DFT results

Task: estimate the DFT (PBEsol) result for the (100) surface of MgMnP (P4/nmm) (5.6 Å film).
Answer: workfunction 4.08 eV

Q: What does DFT (PBEsol) give for Cl substituting for Se (site 1 of 3) in a sheet of In6TeS2Se3 (16.7% Cl) (remark: doubtful)?
A: The workfunction is 3.94 eV.

Q: What does r2SCAN+D3(BJ)-ATM give for the (010) surface of NbV2C (Cmcm) (8.8 Å film)?
A: The workfunction is 3.94 eV.

Q: What does HSE06 hybrid DFT give for a (11-20)-oriented surface of ScCuIn (P63/mmc, No. 194) (4.5-Å-thick slab)?
A: The workfunction is 4.07 eV.

Task: estimate the TASK result for the (110) surface of TiTaNiAu (P4mm) (4.5 Å film).
Answer: workfunction 3.92 eV

Q: What does r2SCAN+SOC give for a (311)-oriented surface of L12 TiPt3 (5.9-Å-thick slab)?
A: The workfunction is 4.84 eV.
When TiPt3 (Pm-3m) is measured, the work function is 5.02 eV (single crystal, (111) face, ultraviolet photoelectron spectroscopy).

Task: estimate the DFT (PBEsol) result for a (110) film of VPt3Zn2 (thickness ≈ 8 Å, indexed as {110} in the underlying tetragonal cell, Ni substituted for the outermost Pt).
Answer: workfunction 4.45 eV

Task: estimate the r2SCAN+SOC result for a (010)-oriented surface of Au3GaSn (P21/m, No. 11) (8.4-Å-thick slab).
Answer: workfunction 4.70 eV

Task: estimate the r2SCAN+SOC result for the (100) surface of TiV2WN2 (Imm2) (3.9 Å film).
Answer: workfunction 3.41 eV

Task: estimate the r2SCAN meta-GGA result for a (101)-oriented surface of CaNi4Sn2 (I4/mcm, No. 140) (5.4-Å-thick slab).
Answer: workfunction 3.78 eV

Q: What does r2SCAN meta-GGA give for a sheet of NbMo3S4Se4?
A: The workfunction is 5.76 eV.

Task: estimate the DFT-LDA result for a sheet of TaTe2 (P-6m2) (1 layer).
Answer: workfunction 5.22 eV

Q: What does HSE03 give for a (100)-oriented surface of BaMnN3 (Cmcm, No. 63) (8.3-Å-thick slab) (remark: doubtful: this k-mesh is coarse for a metal)?
A: The workfunction is 3.64 eV.

Task: estimate the DFT (PBEsol) result for a (010)-oriented surface of Sr2Ga2Al (C2/m, No. 12) (6.9-Å-thick slab).
Answer: workfunction 3.09 eV

Q: What does r2SCAN meta-GGA give for a (10-10) film of Ca2MgRh3 (thickness ≈ 10 Å, indices referred to the ordered cell, Sr substituted for the outermost Ca)?
A: The workfunction is 2.50 eV.

Q: What does r2SCAN+rVV10 give for a (0001)-oriented surface of IrZn2Ge (P63/mmc, No. 194) (16.4-Å-thick slab)?
A: The workfunction is 3.92 eV.

Q: What does AM05 give for the (010) surface of Ca3Cu4Si2 (C2/m) (8.0 Å film)?
A: The workfunction is 3.23 eV.

Task: estimate the DFT-LDA result for a (100)-oriented surface of ScZrTi2P2 (I4mm, No. 107) (3.7-Å-thick slab).
Answer: workfunction 3.65 eV

Q: What does r2SCAN+rVV10 give for a (100)-oriented surface of Y2Au2Bi (P4/mbm, No. 127) (11.8-Å-thick slab)?
A: The workfunction is 3.67 eV.

Q: What does HSE06 hybrid DFT give for the (001) surface of Zr3Au2Zn4 (C2/m) (14.0 Å film)?
A: The workfunction is 4.19 eV.

Task: estimate the DFT (PBEsol) result for a (001) film of AuBiTe (about 10 Å thick (on the ordered crystal's own axes), with In for the outermost Bi).
Answer: workfunction 4.59 eV

Task: estimate the DFT-LDA result for a (11-20)-oriented surface of Zr2GaC (R-3m, No. 166) (6.6-Å-thick slab).
Answer: workfunction 3.33 eV

Q: What does mBEEF give for a (100)-oriented surface of Ta8W (I4/mmm, No. 139) (19.6-Å-thick slab)?
A: The workfunction is 3.75 eV.

Q: What does HSE06 hybrid DFT give for a (110) film of Zr3Fe2Cu (about 9 Å thick)?
A: The workfunction is 4.02 eV.

Task: estimate the r2SCAN meta-GGA result for a (010)-oriented surface of monoclinic RhBi2 (10.2-Å-thick slab).
Answer: workfunction 4.34 eV

Task: estimate the DFT-LDA result for a (10-10)-oriented surface of MgRh3In2 (P-3m1, No. 164) (7.7-Å-thick slab) (remark: doubtful: the k-mesh, or the interpolation on it, may be too coarse).
Answer: workfunction 4.45 eV

Task: estimate the vdW-DF2 result for a sheet of Nb3WSe8 (Cm) (2 layers).
Answer: workfunction 5.84 eV

Q: What does HSE06 hybrid DFT give for the (101) surface of Y4Sc3 (I4/mmm) (6.8 Å film)?
A: The workfunction is 3.16 eV.

Task: estimate the HSEsol result for the (100) surface of SrPd2Sb2 (P4/nmm) (13.9 Å film).
Answer: workfunction 4.20 eV

Task: estimate the r2SCAN meta-GGA result for a (110) film of Pt3Cu (about 10 Å thick ({100} on the underlying cubic axes), with Ni for the outermost Pt) (remark: doubtful).
Answer: workfunction 4.45 eV

Q: What does r2SCAN meta-GGA give for a (010)-oriented surface of Hf2PtGe2 (C2/m, No. 12) (4.0-Å-thick slab)?
A: The workfunction is 4.39 eV.

Q: What does rev-vdW-DF2 give for a (101)-oriented surface of Zr4Ru (I4/m, No. 87) (12.1-Å-thick slab)?
A: The workfunction is 3.46 eV.